Simulation summary

1. Hf1 O5 W1 (space group Pmn21): r²SCAN (remark: doubtful) direction-averaged hole mass m_h (harmonic mean) 2.913 m_0
2. Ag1 Cs1 O1 (space group I4/mmm): GGA-PBEsol atomic volume 26.3 A^3/atom [observed: volume = 26.96 Å³/atom (diffraction)]
3. C3 Nb2 Ta1 (space group P-3m1), lattice parameters set to TaNb2N3 values: GGA-PBEsol ⟨d_NN⟩ 2.185 Å, average C-site bond length (6 nearest neighbors) 2.190 Å
4. Al2 O6 Sr1 Ti1 (space group R32): SevenNet-0 (machine-learned potential) atomic volume 10.4 A^3/atom
5. ordered W0.5Mo0.5GeSi (space group P4mm), uniaxially strained by +0.5% along [110]: GGA-PBE mean transverse normal strain -0.072 %
6. Ca3 O9 Sn1 Ti2 (space group Cmmm): MACE-MPA-0 (machine-learned potential) softest optical mode frequency at q = 0 (negative if unstable) -151.6 cm^-1
7. alpha-quartz silica (space group P3221), pressurized to 1.5 GPa: r²SCAN softest optical mode frequency at q = 0 (negative if unstable) 137.3 cm^-1, average high-frequency dielectric constant 2.423, static refractive index n(0) averaged over directions 1.557, birefringence (n_e − n_o) 0.010 [observed: SiO2 (quartz (amethyst), P3121) at ambient pressure: size of the birefringence = 0.009 (single crystal); SiO2 (quartz, P3121) at ambient pressure: refractive index = 1.544 (at 589 nm, birefringent); SiO2 (α-quartz, P3121) at ambient pressure: electronic permittivity = 2.4]
8. GaSbI (space group P-3m1): PBEsol+D3(BJ) electronic DOS in a window of about ±0.2 eV centered on the Fermi energy 0.396 states/eV per atom
9. Fe2 Si2 Y1 (space group I4/mmm), under biaxial strain of +2% in the (001) plane: PET-OMat-S (machine-learned potential) E_strain 8.520 meV atom⁻¹, average in-plane stress (tensile positive) 4.597 GPa
10. Hg4STe3 (space group Pmm2): GGA-PBEsol a-axis lattice constant 4.504 Å, cell length b 9.031 Å, cell length c 6.321 Å, density 7.861 g/cm^3, ⟨d_NN⟩ 2.690 Å
11. Ge3 Si2 Sn1 (space group I-4m2), under biaxial strain of +0.75% in the (001) plane: GGA-PBEsol (remark: doubtful: the gap is so narrow that the bands may be crossed or inverted) calculated smallest direct gap 0.112 eV
12. ordered AlAs0.5Sb0.5 (space group P-4m2), uniaxially strained by +2% along [110]: PET-MAD-S 1.6 (machine-learned potential) atomic volume 26.3 A^3/atom